First-principles data

Compound, Symmetry, System, Theory, Result, measured
TiZr3SSe7, P3m1, -0.5% biaxial strain in the (0001) plane, HISS+SOC, calculated smallest direct gap 1.031 eV, -
CaF2, Fm-3m, +2.25% shear strain between [001] and [110], MN15-L, calculated smallest direct gap 6.991 eV, unstrained CaF2 (Fm-3m): smallest direct gap 12.1 eV (far-UV reflectance)
SnCd3Se4, "I-42m, tetragonal", under uniaxial strain of +2% in the [100] direction, HSEsol, calculated smallest direct gap 2.057 eV; strain energy 0.704 meV atom⁻¹; uniaxial stress (tension positive) 0.389 GPa, -
Bi2SrS4, "R-3m, rhombohedral", -, GAM, calculated smallest direct gap 1.390 eV, -
Zn2Hg3Te5, "I-4m2, tetragonal", under uniaxial strain of +1.2% in the [001] direction, B3PW91, calculated smallest direct gap 0.872 eV, -
NaCd2AlSe4, I-4, at 2 GPa, HSE06, calculated smallest direct gap 2.534 eV, -
Ga3NP2, "I-4m2, tetragonal", under uniaxial strain of -1% in the [001] direction, HSE06, calculated smallest direct gap 1.175 eV, -
Ag2CaBaTe2F2, "P4mm, tetragonal", 1 GPa, DD-RSH-CAM, calculated smallest direct gap 2.730 eV, -